1. FeCo₃ (Fm3̄m, No. 225): DFT (r2SCAN) volume 11.2 Å³ per atom
2. Li₆AgCd₂ (R3̄m, No. 166): DFT (r2SCAN) volume 17.4 Å³ per atom
3. cubic antiperovskite Ca₃GeO (Pm3̄m, No. 221): DFT (r2SCAN) volume 20.8 Å³ per atom; vs expt.: volume = 21.14 Å³/atom (diffraction)
4. olivine dicobalt silicate: r2SCAN+U volume 10.6 Å³ per atom; vs expt.: volume = 10.54 Å³/atom (diffraction)
5. AuSe (gold monoselenide) (C2/m, No. 12): DFT (r2SCAN) volume 25.1 Å³ per atom; vs expt.: volume = 23.02 Å³/atom (diffraction)
6. YZrFe₄ (F4̄3m, No. 216): DFT (r2SCAN) volume 15.8 Å³ per atom
7. YCrB₄ (Pbam, No. 55), non-spin-polarized: r2SCAN+rVV10 volume 9.7 Å³ per atom; vs expt.: YCrB4 (Pbam): volume = 9.87 Å³/atom (diffraction)
8. LiBeN (P2₁/c, No. 14): DFT (r2SCAN) volume 8.4 Å³ per atom; vs expt.: volume = 8.58 Å³/atom (diffraction)
9. ordered SnTe₀.₂₅S₀.₇₅ (Pm, No. 6): r2SCAN+rVV10 volume 26.8 Å³ per atom
10. β-zinc diphosphide: DFT (r2SCAN) volume 19.6 Å³ per atom; vs expt.: ZnP2 (P41212): volume = 19.99 Å³/atom (diffraction)
11. orthorhombic bismuth chromite: hybrid DFT (HSE06) volume 11.5 Å³ per atom; vs expt.: BiCrO3 (C2/c): volume = 11.79 Å³/atom (130 K, diffraction)
12. Ce₆Mg₂₃Si (Fm3̄m, No. 225): DFT (r2SCAN) volume 25.8 Å³ per atom; vs expt.: volume = 25.86 Å³/atom (298 K, diffraction)
13. CaNi₄B₄ (P4₂/n, No. 86): DFT (r2SCAN) volume 10.4 Å³ per atom
14. ScRhSe (F4̄3m, No. 216): DFT (r2SCAN) volume 18.4 Å³ per atom
15. K₂SeBr₆ (potassium hexabromoselenate(IV)) (Fm3̄m, No. 225): r2SCAN+rVV10 volume 30.9 Å³ per atom; vs expt.: volume = 30.91 Å³/atom (diffraction)
16. AgIn₃Sb₂Te₂ (P4̄m2, No. 115): r2SCAN+rVV10 volume 34.1 Å³ per atom
17. CaGa₂Ge₂ (P3̄m1, No. 164): DFT (r2SCAN) volume 21.6 Å³ per atom
18. orthorhombic elemental iodine: r2SCAN+rVV10 volume 41.0 Å³ per atom; vs expt.: volume = 42.63 Å³/atom (diffraction)
19. Na₂MnGeS₄ (I4̄, No. 82): hybrid DFT (HSE06) volume 24.1 Å³ per atom
20. Li4LaP2 (R-3m): DFT (r2SCAN) volume 17.1 Å³ per atom
21. ZrGeTe₄ (Cmc2₁, No. 36): r2SCAN+rVV10 volume 30.1 Å³ per atom; vs expt.: volume = 29.04 Å³/atom (150 K, diffraction)
22. ScNi2Ge3 (I4/mmm): DFT-PBEsol volume 15.3 Å³ per atom
23. MnFe₃Ga (P2₁/m, No. 11): DFT (r2SCAN) volume 12.6 Å³ per atom
24. Dy₄NiAl (F4̄3m, No. 216): DFT (r2SCAN) volume 24.5 Å³ per atom
25. Cu₂HgSnTe₃Se (Cm, No. 8): DFT (r2SCAN) volume 28.8 Å³ per atom
26. AgZn2AlS4 (I-42m): DFT (r2SCAN) volume 20.4 Å³ per atom
27. SiAs₄Te₇ (P3̄m1, No. 164): DFT (r2SCAN) volume 28.5 Å³ per atom
28. GdAgTe2 (P-421m): hybrid DFT (HSE06) volume 30.6 Å³ per atom
29. Sb₁₀Se₃ (R3̄m, No. 166): r2SCAN+rVV10 volume 29.4 Å³ per atom
30. Ta₂CrB₂ (P4/mbm, No. 127): DFT-PBEsol volume 11.1 Å³ per atom
31. antiperovskite Ti₃AlC: DFT (r2SCAN) volume 14.5 Å³ per atom
32. cotunnite-type calcium dihydride: DFT (r2SCAN) volume 11.8 Å³ per atom; vs expt.: volume = 12.25 Å³/atom (150 K, diffraction)